First-principles data

Within r2SCAN, CoPtNi₃Al₃ (Amm2) is found to have a lattice constant a of 2.784 Å, a lattice constant b of 8.229 Å, a lattice constant c of 8.358 Å, a density of 8.863 g/cm³, a mean distance to the nearest neighbour of 2.457 Å and a shortest distance from Al to its first shell of neighbours of 2.406 Å.
Within HSE06, Cs₂PbHgCl₆ (Fm3̄m) is found to have a lattice constant a of 11.03 Å, a density of 4.390 g/cm³, a mean distance to the nearest neighbour of 2.936 Å, a shortest distance from Cl to its first shell of neighbours of 2.674 Å and a longest distance from Cl to its first shell of neighbours of 2.840 Å.
Sr₂RhCdN (P4/mmm) (-1% uniaxial strain along [001]) was studied in r2SCAN, where its lattice constant a equals 5.485 Å, its lattice constant c equals 3.787 Å, its density equals 5.895 g/cm³, its mean distance to the nearest neighbour equals 2.521 Å, its shortest distance from Rh to its first shell of neighbours equals 1.894 Å and its longest distance from Rh to its first shell of neighbours equals 1.894 Å.
Within HSE06, K₂NaLaF₆ (I4/m) is found to have a lattice constant a of 6.303 Å, a lattice constant c of 9.153 Å, a density of 3.234 g/cm³, a mean distance to the nearest neighbour of 2.391 Å, a shortest distance from K to its first shell of neighbours of 2.771 Å and a longest distance from K to its first shell of neighbours of 2.771 Å.
O3-lithium chromium oxide (-1.6% uniaxial strain along [0001]) was studied in PBEsol (remark: not the ground state), where its lattice constant a equals 2.920 Å, its lattice constant c equals 13.95 Å, its density equals 4.397 g/cm³, its mean distance to the nearest neighbour equals 2.018 Å, its shortest distance from Li to its first shell of neighbours equals 2.113 Å and its longest distance from Li to its first shell of neighbours equals 2.113 Å. In experiments on unstrained LiCrO2 (alpha-NaFeO2 type layered, R-3m), a = 2.895, c = 14.389 Å (hexagonal setting, powder X-ray diffraction).
Within PBEsol, calcium carbide (I4/mmm) is found to have a lattice constant a of 3.825 Å, a lattice constant c of 6.346 Å, a density of 2.293 g/cm³, a mean distance to the nearest neighbour of 1.688 Å, a shortest distance from C to its first shell of neighbours of 1.262 Å and a longest distance from C to its first shell of neighbours of 1.262 Å. As measured, it has a = 3.878, c = 6.383 Å (tetragonal) and a density of 2.22 g/cm³ (specific gravity).
Within PBEsol, nickel oxide (R3̄m) (-0.75% uniaxial strain along [1-100]) is found to have a lattice constant a of 2.908 Å, a lattice constant c of 7.111 Å, a density of 7.109 g/cm³, a mean distance to the nearest neighbour of 2.055 Å, a shortest distance from Ni to its first shell of neighbours of 2.055 Å and a longest distance from Ni to its first shell of neighbours of 2.060 Å. In experiments on unstrained NiO (NaCl type, rhombohedrally distorted, R-3m), a = 4.18 Å. In experiments on unstrained NiO (trigonal, R-3m), the density is 6.79 g/cm³ (296 K, X-ray density).
C₁₆H₂₀Te₂ (P1̄) was studied in r2SCAN+D3(BJ) (remark: doubtful: two programs disagree under rVV10), where its lattice constant a equals 5.766 Å and its mean distance from the Te site to its 2 nearest neighbours equals 2.139 Å.